DFT results

* Y2ScFeGe3 (C2/m): DFT-r2SCAN calculated band gap 0.00 eV
* zinc-blende CdSe (F-43m): r2SCAN+rVV10 shear modulus 14 GPa, Young's modulus 40 GPa; vs expt.: CdSe (F-43m): Young's modulus 53 GPa (film, on GaSb (211)B substrate, nanoindentation); CdSe (P63mc): shear modulus 15.3 GPa
* ZnAl2GeN4 (I-42m): an optimally tuned hybrid (PBE-based) tuned share of exact exchange at short range 24.1 %, spread of the Wannier function that it's tuned on 1.57 Å²
* tetragonal HgAg<sub>2</sub>SiTe<sub>4</sub> (I-42m): the RPA on formation and cohesion (on r2SCAN's orbitals) cohesive energy by the RPA 2.52 eV per atom, formation energy by the RPA -0.11 eV per atom
* alpha-silicon nitride (3-1-21) surface: r2SCAN+rVV10 (remark: may be polar) surface energy 3.25 J/m2; vs expt.: Si3N4 (phase not stated): mean surface energy 1.8 J/m² (powder, clean, not oxidised)
* MgInGaO4 (Imma): the RPA on the bulk modulus (on r2SCAN's orbitals) bulk modulus by the RPA 176.6 GPa
* beta-lithium aluminate: DFT-HSE06 calculated least direct gap 7.10 eV
* Ag2In2SeS3 (C2), (20-1) surface: r2SCAN+rVV10 surface energy 0.53 J/m2
* hübnerite (manganese tungstate): DFT-r2SCAN volume 11.4 Å³/atom; vs expt.: volume 11.50 Å³/atom (diffraction)
* orthorhombic Mo<sub>2</sub>LiO<sub>4</sub> (Imma): r2SCAN+DMFT at 600 K, paramagnetic largest instantaneous local moment along one axis by DMFT 2.14 μB, paramagnet's largest lasting local moment along one axis by DMFT 1.58 μB, gap of the paramagnet by DMFT 0.0 eV
* CsSc(SeO4)2 (P-3): diffusion Monte Carlo on cohesion (with LDA's fixed nodes, against r2SCAN+rVV10) correction by diffusion Monte Carlo to the cohesive energy -0.13 eV per atom
* rhombohedral GdCaO<sub>2</sub> (R-3m): DFT-r2SCAN shear modulus 82 GPa, Young's modulus 205 GPa